DFT results

At the r²SCAN level, MgAgSb in P-1 shows a computed energy band gap of 0.00 eV. Experimentally, MgAgSb (I-4c2) has a band gap of 0.16 eV (estimate from experiment). At the DD-r²SCANH with spin-orbit coupling level, KAuTe2 in P4/mbm shows a computed energy band gap of 1.22 eV. According to HSE06, gallium orthotantalate in P2_1 has a computed energy band gap of 4.73 eV. Measurements on GaTaO4 (P2/c) find a band gap of 4.61 eV (powder, diffuse reflectance). At the HSE06 level, sulvanite-type copper tantalum selenide in P-43m shows a computed energy band gap of 2.47 eV. In the lab, it shows a band gap of 2.35 eV. At the DD-r²SCANH level, Li5NCl2 in Immm shows a computed energy band gap of 4.83 eV. According to r²SCAN+rVV10, AgMgN in Fddd has a computed energy band gap of 0.21 eV. At the HSE06 level, NaLiGeO3 in P2_1 shows a computed energy band gap of 5.29 eV. According to r²SCAN, Sr2P2S6 in P2_1/c has a computed energy band gap of 3.56 eV. At the HSE06 level, PbScO2F in Imma shows a computed energy band gap of 3.81 eV. According to PBE, RbCdAs in P4/nmm has a computed energy band gap of 0.10 eV. According to r²SCAN, PtPb2 in Pnnm has a computed energy band gap of 0.00 eV. According to HSE06, otavite (CdCO3) in R-3c has a computed energy band gap of 4.75 eV. At the an optimally tuned hybrid with spin-orbit coupling level, GeSi2O6 in P4_32_12 shows a computed energy band gap of 8.97 eV. At the PBE level, TaMo2B6 in P6/mmm shows a computed energy band gap of 0.00 eV. At the r²SCAN level, disilver selenide in P6_222 shows a computed energy band gap of 0.00 eV. Experimentally, Ag2Se (P212121) has a band gap of 0.2 eV (polycrystal). At the r²SCAN+rVV10 level, ScRhSe in F-43m shows a computed energy band gap of 0.00 eV. At the r²SCAN+rVV10 level, YbCO in C2/m shows a computed energy band gap of 0.33 eV. At the HSE06 level, K2ZnPb in Cmcm shows a computed energy band gap of 0.48 eV. At the HSE06 level, Ca2Ge2ICl5 in R-3m shows a computed energy band gap of 0.51 eV. According to r²SCAN, MnRh2Si2 in Pnma has a computed energy band gap of 0.00 eV. At the HSE06 level, ordered Sr0.5Ca0.5H2 in P2_1/m shows a computed energy band gap of 4.06 eV. According to HSE06, Na3AgTe2 in R-3c has a computed energy band gap of 2.58 eV. At the r²SCAN+rVV10 level, cobalt(I) chloride in P6_3/mmc shows a computed energy band gap of 0.64 eV. According to DD-r²SCANH with spin-orbit coupling, ordered Ba0.2Sr0.8O in I4/m has a computed energy band gap of 5.20 eV. At the r²SCAN level, Ba3Fe2O8 in C2 shows a computed energy band gap of 0.37 eV. According to HSE06, LiY2CuSe4 in R-3m has a computed energy band gap of 1.18 eV. At the an optimally tuned hybrid with spin-orbit coupling level, Ca2LaH7 in P3m1 shows a computed energy band gap of 1.89 eV. According to r²SCAN, LiMnO2 in P21/c has a computed energy band gap of 1.36 eV. At the HSE06 level, CsReF4 in I4/mcm shows a computed energy band gap of 3.32 eV. According to r²SCAN+U, dilithium manganese silicate in Cm has a computed energy band gap of 3.26 eV. According to PBE, europium digermanide in P-3m1 has a computed energy band gap of 0.00 eV. At the r²SCAN level, IrAu4Zn5 in Amm2 shows a computed energy band gap of 0.00 eV.